Calculated properties

MgCr2Se4 (Fd-3m) was studied in r2SCAN meta-GGA, where its net spin moment equals 0.86 μB/atom.
Within r2SCAN+rVV10, MnCr2S4 (C2/m) is found to have a net spin moment of 0.00 μB/atom. In the lab, MnCr2S4 (Fd-3m) shows a saturation moment per atom of 0.1757 μB (single crystal, 1.8 K, SQUID magnetometry).
Within r2SCAN meta-GGA, NaAu2Zn3 (P6/mmm) is found to have a net spin moment of 0.00 μB/atom.
KAg2AsSe4 (I222) was studied in r2SCAN+rVV10, where its net spin moment equals 0.00 μB/atom.
Within HSE06 hybrid DFT, Pb3TiO5 (P4mm) is found to have a net spin moment of 0.00 μB/atom.
CuBe2GaTe4 (I-42m) was studied in r2SCAN+rVV10, where its net spin moment equals 0.00 μB/atom.
Ta3Ru4Cu (Im-3m) was studied in r2SCAN meta-GGA, where its net spin moment equals 0.00 μB/atom.
Rb2Al2Sb2O7 (P-3m1) was studied in r2SCAN+rVV10, where its net spin moment equals 0.00 μB/atom.